HSE12 predicts that a (11-20) slab of Cu2MgSe2 (slab thickness of about 8 Å, indexed in the ordered cell, Se atoms nearest the surface replaced with Te) has a calculated band gap of 1.8 eV.
HSE06 gives a (11-20)-oriented surface of GaNiV in P6_3/mmc, No. 194 (t_film = 4.1 Å) a calculated band gap of 0.0 eV.
r2SCAN predicts that Lu2KRbP2O in I4mm, No. 107 has a calculated band gap of 0.4 eV.
HSE06 predicts that the (001) surface of RbCuTe3 in C2/c (3.8 Å film) has a calculated band gap of 1.6 eV.
PBEsol gives a (010)-oriented surface of CuAgO2 in P2_1/c, No. 14 (t_film = 6.5 Å) a calculated band gap of 0.2 eV.
HSE06 predicts that AlZnNO in Pca2_1, No. 29 has a calculated band gap of 3.7 eV.
HSE06 gives Cu2Ti3O in P4_132, No. 213 a calculated band gap of 0.0 eV.
r2SCAN gives GaAlMgO4 in Cm, No. 8 a calculated band gap of 4.0 eV.
HSE03 predicts that a (100)-oriented surface of NaAsS2 in C2/c, No. 15 (t_film = 13.2 Å) has a calculated band gap of 2.1 eV. Measurements on bulk NaAsS2 (P21/c) find a band gap of 2.23 eV.
r²SCAN+rVV10 gives a (10-11)-oriented surface of Sc4S in R-3m, No. 166 (t_film = 11.7 Å) a calculated band gap of 0.0 eV.
rVV10 gives a two-dimensional structure of PtVTiSe6 in Cm, No. 8 (N = 2 layers) (remark: doubtful: the gap is so narrow that the bands may be crossed or inverted) a calculated band gap of 0.0 eV.
HSE06 predicts that CoRuCaAs2 in I-4m2, No. 119 has a calculated band gap of 0.0 eV.
HSE06 gives a (010)-oriented surface of aluminum oxide in C2/c, No. 15 (t_film = 11.5 Å) a calculated band gap of 5.3 eV. Experiment gives bulk Al2O3 (α, R-3c) a band gap of 8.8 eV (direct).
DD-RSH-CAM predicts that Zn2Li4SiGeS8 in C2, No. 5 has a calculated band gap of 4.8 eV.
r2SCAN predicts that the (10-10) surface of Co2AlSi2 in P-3m1 (13.5 Å film) has a calculated band gap of 0.0 eV.
HSE06+D3 predicts that a sheet of Bi2Sb4S3Te6 in Cm (1 layer) has a calculated band gap of 0.9 eV.